First-principles data

* Li4Mn3FeAs4O16 (space group Pm, #6): r2SCAN (remark: not the ground state) V/N 11.4 A^3/atom
* ZnIn2S4 (space group Fd-3m, #227), neutral In-site vacancy, supercell of 28 atoms: PBEsol (remark: doubtful) total magnetic moment per cell 1.001 μ_B
* WTeSe (space group P63mc, #186): optB86b-vdW excess enthalpy over a mechanical mixture of P63/mmc WTe2 and P63/mmc WSe2 25.56 meV/atom
* β-SnF2 (space group P212121, #19): PBEsol V/N 17.5 A^3/atom; vs experimental value: volume = 18.11 Å³/atom (diffraction)
* GaAlSe3 (space group Cm, #8), (010) face, film 7.6 angstroms in thickness: PBEsol γ_surf 0.30 J m-2
* SnSi4C5 (space group Cm, #8): GFN1-xTB (tight binding) V/N 11.7 A^3/atom
* In2SbP (space group P-4m2, #115): r2SCAN highest Γ-point phonon frequency of the simulation cell 285.7 cm⁻¹
* Nb3S4 (space group P63/m, #176): r2SCAN a 9.627 Å, c-axis length 3.398 Å, ρ_calc 4.956 g/cm³, nearest-neighbor distance averaged over all atoms 2.479 Å, separation of the closest pair of atoms 2.459 Å; vs experimental value: a = 9.581, c = 3.375 Å (hexagonal)
* Ca2N (space group R-3m, #166), (11-20) face, film 8.9 angstroms in thickness: PBEsol E_vac − EF 2.36 eV; vs experimental value: Ca2N (R-3m): work function = 3.5 eV (photoemission)
* MoCrS4 (space group P-6m2, #187), substitutional As on the S site (next to 3 Cr), doped with 25% arsenic: rVV10 theoretical energy of the lowest unoccupied state relative to the highest occupied state 0.000 eV
* rock salt PbTe, (001) face, film 6.4 angstroms in thickness: LDA (remark: doubtful: it includes the strain energy of another functional's geometry) γ_surf 0.29 J m-2
* Si6C3SnGe2 (space group Cm, #8): MACE-MPA-0 (machine-learned potential) formation energy 0.33 eV/atom
* B1 CdO, (110) face, film 8.3 angstroms in thickness: PBEsol (remark: doubtful) density of electronic states g(E) within roughly 0.2 eV on either side of the Fermi level 0.161 states/eV per atom
* Ni2PAs (space group C2/m, #12): PET-OMat-S (machine-learned potential) V/N 13.4 A^3/atom
* Y2Se3 (space group R-3m, #166), 2D slab, 1L: HSE03 theoretical band gap 2.65 eV
* WCu (space group P4/mmm), neutral W vacancy, 32-atom cell: PBE density of electronic states g(E) within roughly 0.4 eV on either side of the Fermi level 0.761 states/eV per atom
* Au4Ag (space group Immm), (001) surface, 22.1 Å film: PBEsol (remark: doubtful: it includes the strain energy of another functional's geometry) γ_surf 1.18 J m-2
* Li5SbO5 (space group C2/m), neutral H interstitial, 44-atom cell, from the pure elements: PBE (remark: doubtful: it includes the strain energy of another functional's geometry) E_form 1.85 eV
* YSc7N8 (space group R-3m, #166): MACE-MPA-0 (machine-learned potential) B0 182 GPa
* Cd2SSe (space group P3m1, #156), neutral Se-site vacancy (site 3 of 3), pure-element reservoirs, 36-atom supercell: BLYP (remark: doubtful: it includes the strain energy of another functional's geometry) E_form 1.69 eV
* ZrTiO4 (space group I-4m2), Pd substituting for Ti, 20% Pd: B3LYP theoretical largest gap near EF 3.110 eV, theoretical energy of the lowest unoccupied state relative to the highest occupied state 3.110 eV; vs experimental value: undoped ZrTiO4 (alloy, Pbcn): band gap = 3.65 eV (diffuse reflectance at room temperature)
* Pd3P2S8 (space group P-3m1, #164), 2D slab, 2L: PBE+D3(BJ) reciprocal of the direction-averaged inverse hole effective mass 1.148 mₑ
* Cs2PO3F (space group Pnma, #62): PBEsol (remark: doubtful) reciprocal of the direction-averaged inverse hole effective mass 6.148 mₑ
* TiWAl6 (space group P4/mmm), neutral Ti vacancy, 32-atom cell: PBE mean outward relaxation of the nearest neighbours around the defect -0.021 Å, largest displacement magnitude among host-lattice atoms 0.125 Å